DFT results

According to PBEsol, TiW2Al2 [P4/mbm] has a volume of 15.2 Å3/atom.
At the LDA level, TaW3Pt2 [Cmmm] shows a volume of 15.4 Å3/atom.
At the PET-OMat-S (machine-learned potential) level, Pb3Hg2SSe4 [R3m] shows a volume of 27.3 Å3/atom.
According to MACE-MPA-0 (machine-learned potential), URuB4 [Cmmm] has a volume of 10.1 Å3/atom.
Experiment gives C42H28 (P-1) a volume of 9.95 Å³/atom (123 K, diffraction). At the rVV10 level, triclinic rubrene (C42H28) (remark: doubtful: the cell isn't fully relaxed) shows a volume of 9.3 Å3/atom.
In the lab, MgMoN2 (P63/mmc) shows a volume of 9.68 Å³/atom (298 K, diffraction). At the AM05 level, MgMoN2 [P6_3/mmc] shows a volume of 9.6 Å3/atom.
According to PET-OMat-S (machine-learned potential), BaSn2O5 [C2/m] has a volume of 15.6 Å3/atom.
Measurements on HgS (F-43m) find a volume of 25.05 Å³/atom (diffraction). At the vdW-DF-cx level, rock-salt HgS [Fm-3m] shows a volume of 20.7 Å3/atom.